Calculations on trisilver arsenate in P-43n (+1% (001) biaxial strain) with DFT-PBEsol (remark: without LO-TO splitting) yield an ω_max(Γ) of 729 cm^-1.

With DFT-r2SCAN, we obtain for Li2ZnSnS3Se in P1 (remark: without LO-TO splitting) an ω_max(Γ) of 371 cm^-1.

With DFT-PBEsol, we obtain for Ba4Ge2SeS7 in P1 (in the Ba4Si2SeS7 lattice) (remark: without LO-TO splitting) an ω_max(Γ) of 401 cm^-1.

With DFT-HSE06, we obtain for W3V2C5 in P-6m2 (remark: without LO-TO splitting) an ω_max(Γ) of 765 cm^-1.

With DFT-PBEsol, we obtain for diindium sulfide in Cmcm (-3% (001) biaxial strain) (remark: without LO-TO splitting) an ω_max(Γ) of 201 cm^-1.

With DFT-r2SCAN, we obtain for 2H delafossite YCuO2 (remark: without LO-TO splitting) an ω_max(Γ) of 737 cm^-1.

With PET-OMat-S+D3(BJ) (machine-learned potential), we obtain for HfSSe in P3m1 (remark: without LO-TO splitting) an ω_max(Γ) of 324 cm^-1.

With DFT-r2SCAN, we obtain for Nb3Sc2Zn in P4/mmm (in the Zr3Sc2Zn lattice) (remark: without LO-TO splitting) an ω_max(Γ) of 171 cm^-1.

Calculations on MgLuNS in P4/mmm with DFT (LDA) (remark: without LO-TO splitting) yield an ω_max(Γ) of 426 cm^-1.

Calculations on Sn2HfO4 in P4_2/mbc (in the Sn2TiO4 lattice) with CHGNet 0.3.0 (machine-learned potential) (remark: without LO-TO splitting) yield an ω_max(Γ) of 598 cm^-1.

Calculations on MnRu3Ga2 in P-3m1 (in the MnNi3Ga2 lattice) with DFT-HSE06 (remark: without LO-TO splitting) yield an ω_max(Γ) of 291 cm^-1.

Calculations on In2Al3P4Sb in R3m with GFN1-xTB (tight binding) (remark: without LO-TO splitting) yield an ω_max(Γ) of 455 cm^-1.

With DFT-r2SCAN, we obtain for CaScAu2Ga2 in P-3m1 (at 2 GPa) (remark: without LO-TO splitting) an ω_max(Γ) of 228 cm^-1.

With DFT-PBEsol, we obtain for LiPtGa2 in Fm-3m (remark: without LO-TO splitting) an ω_max(Γ) of 350 cm^-1.

Calculations on MgCdMn4Te6 in P3m1 with SevenNet-0 (machine-learned potential) (remark: not the ground state; without LO-TO splitting) yield an ω_max(Γ) of 244 cm^-1.

Calculations on Cu3PS4 in Pmn21 (-0.8% biaxial strain in the (001) plane) with DFT-r2SCAN (remark: without LO-TO splitting) yield an ω_max(Γ) of 504 cm^-1. Experimentally, unstrained Cu3PS4 (Pmn21) has a highest zone-centre phonon of 539 cm⁻¹ (298 K, A' mode, IR and Raman).

Calculations on L12 TiIr3 in Pm-3m with DFT-r2SCAN (remark: without LO-TO splitting) yield an ω_max(Γ) of 209 cm^-1.

With DFT-PBEsol, we obtain for beryllium telluride in F-43m (shear strain of +2.25% between the [110] and [001] directions) (remark: without LO-TO splitting) an ω_max(Γ) of 476 cm^-1. In experiments on BeTe (F-43m), the highest zone-centre phonon is 461 cm⁻¹ (film, Raman scattering).

Calculations on Ag4Zn2InGa in Cmmm (+0.75% uniaxial strain along [001]) with DFT-r2SCAN (remark: without LO-TO splitting) yield an ω_max(Γ) of 170 cm^-1.

Calculations on In6NP5 in Pmm2 with DFT-PBEsol (remark: without LO-TO splitting) yield an ω_max(Γ) of 490 cm^-1.

Calculations on Ca2Cd3Se4Te in Cm with DFT-PBEsol (remark: without LO-TO splitting) yield an ω_max(Γ) of 202 cm^-1.

With DFT-HSE06, we obtain for MgPbZnSe3 in P3m1 (on the lattice of MgHgZnSe3) (remark: without LO-TO splitting) an ω_max(Γ) of 324 cm^-1.

Calculations on CdIn2PbAs4 in I-42m with DFT-r2SCAN (remark: without LO-TO splitting) yield an ω_max(Γ) of 217 cm^-1.

Calculations on V3Cr in P4/mmm (in the Ta3Cr lattice) with DFT-r2SCAN (remark: doubtful; without LO-TO splitting) yield an ω_max(Γ) of 208 cm^-1.

With HISS, we obtain for VAu7 in Fm-3m (remark: without LO-TO splitting) an ω_max(Γ) of 173 cm^-1.

Calculations on Sc2ZrNbGe2 in P-4m2 with DFT-PBEsol (remark: without LO-TO splitting) yield an ω_max(Γ) of 278 cm^-1.

Calculations on cobalt mononitride in F-43m ([110] axis strained by -4.5%, remaining dimensions unchanged) with DFT-PBEsol (remark: without LO-TO splitting) yield an ω_max(Γ) of 696 cm^-1.

Calculations on Nb5Ni in Cmmm (at p = 20 GPa) with DFT-r2SCAN (remark: without LO-TO splitting) yield an ω_max(Γ) of 290 cm^-1.

Calculations on antifluorite Rb2O in Fm-3m with DFT-PBEsol (remark: without LO-TO splitting) yield an ω_max(Γ) of 176 cm^-1.

With DFT-r2SCAN, we obtain for Mo2Co2PtNi in P4/mmm (remark: without LO-TO splitting) an ω_max(Γ) of 285 cm^-1.

With r2SCAN+D3(BJ), we obtain for ordered GaTe0.5S0.5 in P6_3mc (+0.8% (0001) biaxial strain) (remark: without LO-TO splitting) an ω_max(Γ) of 308 cm^-1.

Calculations on RaIn2Br6 in R3 with PET-MAD-S 1.6+D3(BJ) (machine-learned potential) (remark: without LO-TO splitting) yield an ω_max(Γ) of 223 cm^-1.